First-principles data

formula; space group; case; experiment; method; result
monoclinic CsLi2Al3O6; P21/m; nonmagnetic calculation; -; r2SCAN; "volumetric mass density 3.90 g/cm3; atomization energy per atom 5.39 eV atom⁻¹"
NaSnN; P63mc; -; volume = 17.44 Å³/atom (220 K, diffraction); r²SCAN+rVV10; cell volume per atom 17.4 Å³ per atom
monoclinic Hg3Ga2S6; P21; -; -; r2SCAN; "volumetric mass density 5.85 g/cm3; energy above the convex hull of competing phases 30 meV per atom; atomization energy per atom 2.72 eV atom⁻¹"
triclinic Sc7IrMo8O32; P1; -; -; r²SCAN+U; "volumetric mass density 5.34 g/cm3; energy above the convex hull of competing phases 48 meV per atom"
triclinic Cs4Ba4Ni11Cu5SiAs15; P1; (001) surface, slab: large; -; r2SCAN; adsorption energy E_ads of H at the r2SCAN level -0.26 eV
orthorhombic TaBC; Cmcm; -; -; r2SCAN; cell volume per atom 9.3 Å³ per atom
tetragonal Mg2BiI; I-42d; interstitial H atom; -; r²SCAN+rVV10, against HSE06's band edges; "position of the defect's donor level below E_CBM 0.91 eV; acceptor level position above Ev 0.89 eV; ionisation energy of the defect's deepest level with respect to the closer band edge 0.66 eV; H⁺ interstitial formation energy at the valence band edge 0.51 eV"
Ca2Ru2Al2B; C2/m; (001) surface; -; r2SCAN; electron work function 3.03 eV
tetragonal LiLaSi; P4/nmm; (001) surface, slab: large; -; RPBE; "hydrogen adsorption energy calculated with the RPBE functional 0.09 eV; CO adsorption energy using the revised PBE functional of Hammer, Hansen and Nørskov -0.73 eV; RPBE adsorption energy difference ΔE_H − ΔE_CO 0.82 eV"
trigonal CsLi11Nb12O24; P-3; -; -; r2SCAN; "mean surface energy of the equilibrium morphology 0.59 J/m2; area fraction of the dominant facet family in the Wulff shape 76 %; flatness of the Wulff construction 5.8; elongation ratio of the Wulff shape 1; Wadell sphericity of the Wulff polyhedron 0.56; 5 nm particle formation energy -2.463 eV atom⁻¹"
rhombohedral TiNbO3; R-3; -; -; r2SCAN; E_form -2.79 eV atom⁻¹
orthorhombic ZnBeGeSiN4; Pmc21; -; -; HSEsol; calculated electronic band gap 4.36 eV